| crystal | space group | case | functional | remark | mean atomic volume [A^3/atom] | observed |
|---|---|---|---|---|---|---|
| Si₃CoPt₄ | C2/m | - | DFT-PBEsol | - | 13.8 | - |
| Zr₅NbC₅ | C2/m | - | DFT-r2SCAN | - | 13.8 | - |
| CuNb₁₃O₃₃ | C2/m | (100) in-plane biaxial strain of +3% | DFT-r2SCAN | - | 14.7 | unstrained CuNb13O33 (C2/m): volume 14.04 Å³/atom (294 K, diffraction) |
| ZrHfO₄ | R-3m | - | optB86b-vdW | - | 10.9 | - |
| Sc₄Rh₈Zn₂AlGa | I4/mmm | - | PET-OMat-S (machine-learned potential) | - | 15.2 | - |
| Pt₃Cu₃Ga₂ | Pmmm | - | DFT-HSE06 | - | 13.7 | - |
| MgAu₂SnS₄ | I-42m | - | DFT-PBEsol | - | 23.0 | - |
| CrSn₂ | P6₂22 | (0001) in-plane biaxial strain of +1.5% | DFT-r2SCAN | doubtful | 22.9 | unstrained CrSn2 (Fddd): volume 19.68 Å³/atom (diffraction) |
| SrScAgSSe₂ | Cmcm | - | DFT-r2SCAN | - | 23.1 | - |
| Ir₂NbGe₂ | I4/mmm | - | DFT-HSE06 | - | 16.0 | - |
| In₄NP₂As | Pm | (100) in-plane biaxial strain of -3% | DFT-PBEsol | - | 22.2 | - |
| C₇H₅P | Pc | at 0.5 gigapascals | rVV10 | - | 11.3 | - |
| TiCoNi₂ | P4/mmm | - | DFT-PBEsol | - | 11.2 | - |
| CdGeBi2 | I-42d | - | DFT-PBEsol | - | 34.2 | - |
| Zr₃Ru₃Si₂Ge | P-6 | - | PET-OMAD-S (machine-learned potential) | - | 15.7 | - |
| GdO₂ | Fm-3m | - | PBEsol+U | - | 13.5 | - |
| C₈H₃₂N₄O₁₆P₄ | I-4 | at 4 gigapascals | HSE06+D3(BJ) | - | 7.6 | - |
| Rb₂MgCdF₆ | Fm-3m | - | PBEsol+D3 | - | 14.9 | - |
| Zn₂SSe | Cm | ε_[100] = -1%, uniaxial | MACE-MPA-0 (machine-learned potential) | - | 21.9 | - |
| V₂Mn | P-3m1 | - | DFT-r2SCAN | - | 12.1 | - |
| BaCuZn2 | Cmcm | - | PET-OMat-S (machine-learned potential) | - | 23.3 | - |
| Mg₂VTaN₄ | P2/m | - | SevenNet-0 (machine-learned potential) | - | 10.2 | - |
| In₄AlAsSb₄ | R3m | (0001) in-plane biaxial strain of -1.5% | DFT-PBEsol | - | 31.5 | - |
| dicalcium silicate | P2₁/m | - | DFT-r2SCAN | - | 13.1 | Ca2SiO4 (P21/c): volume 12.36 Å³/atom (diffraction) |
| PtTaF6 | Fm-3m | - | MACE-MPA-0 (machine-learned potential) | - | 21.3 | - |
| double perovskite barium iron molybdate | - | (110) in-plane biaxial strain of -1.6% | MACE-MPA-0 (machine-learned potential) | - | 13.5 | unstrained Ba2FeMoO6 (Fm-3m): volume 13.13 Å³/atom (diffraction) |
| BiSb3S2Se2Te2 | Pm | - | PET-MAD-S 1.6+D3(BJ) (machine-learned potential) | - | 29.1 | - |
| Au4TeSe5 | I4/m | - | DFT-r2SCAN | - | 21.4 | - |
| Zn3N2 | Fmmm | -3.6% uniaxial strain along [001] | DFT-r2SCAN | - | 11.5 | - |
| HfZrPdS₆ | P1 | - | rev-vdW-DF2 | - | 20.2 | - |
| EuCu₂Al | R-3m | - | SevenNet-l3i5 (machine-learned potential) | - | 19.8 | - |
| Sc₄Ru₂NiGa | R-3m | - | DFT-r2SCAN | - | 16.7 | - |